Formula, Symmetry, Case, observed, Theory, Remark, Result
Cs4TlI4Cl, #79, "+1.6% uniaxial strain along [100], other dimensions held", -, DFT (PBEsol), -, lowest Γ-point phonon frequency excluding acoustic modes (imaginary reported as negative) 23.82 cm-1
ordered InAs0.2Sb0.8, #119, -, -, DFT (PBEsol), without LO-TO splitting, top zone-centre optical mode 195 cm-1
NbSnS4, #10, -, -, DFT (PBEsol), -, calculated band-gap energy 0.0 eV
CdIr2Sn2, #164, -, -, MACE-MPA-0 (machine-learned potential), -, bulk modulus K 114 GPa
Ba2SrPd6Sn3, #12, -, -, r2SCAN meta-GGA, -, mean atomic volume 25 Å^3/atom
ScInN2, P-4m2, "+1.5% uniaxial strain along [001], other dimensions held", -, TASK, -, calculated band-gap energy 2.1 eV
CuAu-ordered Ga0.5Al0.5N, -, +3.38% shear strain between [100] and [001], -, DFT (PBEsol), without LO-TO splitting, top zone-centre optical mode 693 cm-1
Sc4In2GaN7, #160, -, -, r2SCAN meta-GGA, -, average electron effective mass 0.48 m_e
Rb2InBr5, #123, -, -, SOGGA11, -, average electron effective mass 0.49 m_e
delafossite PdCoO2, -, +1.2% biaxial strain in the (0001) plane, "unstrained PdCoO2 (delafossite, R-3m): highest zone-centre phonon = 730 cm⁻¹ (single crystal)", vdW-DF2, without LO-TO splitting, top zone-centre optical mode 620 cm-1
BaCaAsBr, #166, -, -, PET-OMat-S (machine-learned potential), without LO-TO splitting, top zone-centre optical mode 202 cm-1
TaAlB, #63, -, -, r2SCAN meta-GGA, -, DOS near E_F (about ±0.4 eV) 0.322 states/eV per atom
AlInGaAsP2, C2221, -, -, DFT (PBEsol), -, average electron effective mass 0.11 m_e
ZrSiC2, P3m1, at 10 GPa, -, r2SCAN meta-GGA, -, mean atomic volume 13 Å^3/atom
Sn2ZnO3, #12, -, -, vdW-DF-cx, doubtful: it includes the strain energy of another functional's geometry, ΔE_f -1.2 eV/atom
Zr2VAl3, #166, -, -, PET-OMat-S (machine-learned potential), -, bulk modulus K 105 GPa
Au5In, #155, -, -, DFT (PBEsol), -, ρλ along the c-axis 9.922 10⁻¹⁶ Ω m²
platinum disulphide, #166, -2.4% biaxial strain in the (0001) plane, unstrained PtS2 (P-3m1): volume = 18.26 Å³/atom (diffraction), GFN1-xTB (tight binding), doubtful: it relaxed to a cell whose proportions differ from the given one's by over 8%, mean atomic volume 17 Å^3/atom
lithium zinc arsenide, #129, -, -, DFT (PBEsol), -, single-crystal elastic constant C13 21.98 GPa; single-crystal elastic constant C33 84.18 GPa; single-crystal elastic constant C44 22.24 GPa; Poisson's ratio (Hill) 0.306; longitudinal wave velocity of the polycrystalline aggregate 3.980 km s⁻¹; polycrystalline transverse sound velocity 2.105 km s⁻¹
YCuS2, #156, -, -, HSE06 hybrid DFT, without LO-TO splitting, top zone-centre optical mode 334 cm-1
NbAs2, C2/m, -, "highest zone-centre phonon = 300 cm⁻¹ (monoclinic, single crystal, 10 K, polarized Raman scattering)", r2SCAN meta-GGA, without LO-TO splitting, top zone-centre optical mode 289 cm-1
copper indium selenide, #156, -, "CuInSe2 (chalcopyrite, I-42d): thermal conductivity = 0.086 W/(cm K), or 8.6 W/(m K)", r2SCAN meta-GGA, doubtful: two programs disagree under PBEsol, lattice contribution to the c-axis thermal conductivity at 300 K 2.148 W/mK
AlIn3P4, P-43m, -1% uniaxial strain along [111], -, DFT (PBEsol), doubtful, average ε_∞ 10.26; static refractive index n(0) averaged over directions 3.202
BaSrCaFeO5, #44, -, -, HSE06 hybrid DFT, -, ΔE_f -2.4 eV/atom